Rb2AcBiS4 in P2/m, monoclinic, pressure: 4 GPa by r²SCAN+rVV10+SOC → calculated band gap 1.87 eV
orthorhombic perovskite barium titanate, under +3.38% shear between [100] and [001] by hybrid DFT (HSE06) → calculated band gap 3.90 eV; vs expt.: unstrained BaTiO3 (P4mm): band gap = 3.2 eV
CuSiSO2 in Pmc21, orthorhombic, pressure: 4 GPa by DFT (r2SCAN) → calculated band gap 0.00 eV
ordered Cs1.5Rb0.5PdTeSe in P1, triclinic by DD-PBE0 → calculated band gap 1.70 eV